First-principles data

We ran rev-vdW-DF2 on GaAl2BN4 (Pmm2) and found that its minimum optical phonon frequency ω_min at the Γ point (imaginary modes negative) is -163.5 cm^-1.
When 3R-MoSSe (R3m) (-1% biaxial strain in the (0001) plane) is calculated with PBE+D3(BJ), the volume per atom is 18.1 A^3/atom.
When ordered Ga0.5In0.5N (Cm) is calculated with r²SCAN, the calculated energy band gap is 1.07 eV. Experiment gives Ga0.5In0.5N (alloy, wurtzite, P63mc) a band gap of 1.75 eV (film, 295 K, optical absorption).
We ran PET-OMat-S (machine-learned potential) on LuMnNi4In2 (R-3m) (+0.8% equibiaxial strain in (0001)) and found that its volume per atom is 15.3 A^3/atom.
When alpha-germanium nitride (+1% equibiaxial strain in (0001)) is calculated with LDA, the me* is 0.26 m_0.
When α-quartz silica (P3_221) is calculated with r²SCAN, the ΔE (vs. C2221 phase) is -8.56 meV per atom.
When HfZr2NbO8 (C222) is calculated with TPSS (remark: doubtful), the D(E) averaged from about 0.4 eV below to about 0.4 eV above EF is 0.325 states/eV per atom.
When wurtzite indium nitride (P6_3mc) ([1-100] axis strained by +1.5%, remaining dimensions unchanged) is calculated with r²SCAN (remark: doubtful: the gap is so narrow that the bands may be crossed or inverted), the calculated Eg^dir is 0.029 eV. When unstrained InN (P63mc) is measured, the band gap is 0.7 eV (approximate).
When ordered Sn0.5Ge0.5 (C2/m) (+2.25% equibiaxial strain in (001)) is calculated with GGA-PBEsol (remark: without LO-TO splitting), the highest Γ-point phonon frequency is 158 cm^-1.
When CdTiH3F3 (Pmmm) is calculated with GGA-PBE, the volume per atom is 15.8 A^3/atom.
We ran GGA-PBEsol on ordered Hf0.5Zr0.5O2 (P-4m2) (-1.5% equibiaxial strain in (001)) and found that its strain-induced change in total energy is 9.678 meV per atom and its average in-plane stress (tensile positive) is -9.254 GPa.
We ran GGA-PBEsol on ordered Sr0.5Ca0.5TiO3 (P4mm) (in the SrPbTi2O6 lattice) (remark: without LO-TO splitting) and found that its highest Γ-point phonon frequency is 803 cm^-1.
When KCu4S3 (P4/mmm) is calculated with MACE-MPA-0 (machine-learned potential), the ΔHf is -0.42 eV/atom.
We ran MACE-MPA-0 (machine-learned potential) on TaHfCN (Pmm2) and found that its ΔHf is -0.77 eV/atom.
When Ti2SiN4 (Cc) is calculated with PET-OMat-S (machine-learned potential) (remark: doubtful: it relaxed to a cell whose proportions differ from the given one's by over 8%), the shear modulus (VRH average) is 36.96 GPa, the E_Hill is 100.6 GPa, the Poisson's ratio (Hill) is 0.361, the polycrystalline longitudinal sound velocity is 6.848 km s⁻¹, the shear sound speed (polycrystalline) is 3.191 km s⁻¹ and the Debye temperature (elastic) is 470.5 K.
We ran r²SCAN+D3(BJ) on ordered Al0.25Ga0.75Te0.375Se0.375S0.25 (Pm) (under an applied pressure of 4.5 GPa) and found that its unit-cell edge length a is 6.470 Å, its b is 3.752 Å, its lattice parameter c is 15.38 Å, its ρ_calc is 5.141 g cm⁻³, its mean nearest-neighbour (NN) spacing is 2.412 Å and its minimum distance from Se to its nearest neighbors is 2.423 Å.